Simulation summary

CoNiW2P4 (space group P-3m1) by PBEsol+DMFT => computed bandgap 0.0 eV
Mg8Ag6AlGa (space group I4/mmm) by DFT-PBEsol => computed bandgap 0.0 eV
W5RuPt4(101) surface (space group P4/mmm), 10.8 Å film by DFT-HSE06 => computed bandgap 0.0 eV
CaBi2O4 (space group C2/m) by mBEEF => computed bandgap 2.2 eV
ordered Sr0.5Ca0.5I2 (space group P2/m), sheet, 1 layer by DFT (LDA) => computed bandgap 3.8 eV
V4Co3Os (space group Im-3m) by DFT-HSE06 => computed bandgap 0.0 eV
Na5AgAs2 (space group C2/m) by M06-HF => computed bandgap 4.7 eV
Ni4Au2Si7 (space group C2/m) by DFT-HSE06 => computed bandgap 0.0 eV
TaNbMnRu3 (space group I4/mmm) by DFT-r2SCAN => computed bandgap 0.0 eV
Sc3Zr(0001) surface (space group P6_3/mmc), 7.6 Å film by DFT-HSE06 => computed bandgap 0.0 eV
LuYO4 (space group Cm) by DFT-HSE06 => computed bandgap 5.8 eV
Fe4Pd4Ni (space group I4/mmm) by PBEsol+DMFT => computed bandgap 0.0 eV
Ruddlesden-Popper Sr2SnO4 (space group I4/mmm) by DFT-HSE06 => computed bandgap 4.5 eV [experimental value: Sr2SnO4 (Cmce): optical gap 4.6 eV (roughly, at an unstated temperature, by optical absorption)]
CuAg3Cd2Ge2Te8 (space group C2) by TM => computed bandgap 0.0 eV
PbBrI(010) surface (space group Pnma), 11.2 Å film by HSEsol => computed bandgap 3.3 eV
Si2Sb2Te3S3 (space group P1) by r²SCAN+D3(BJ) => computed bandgap 0.9 eV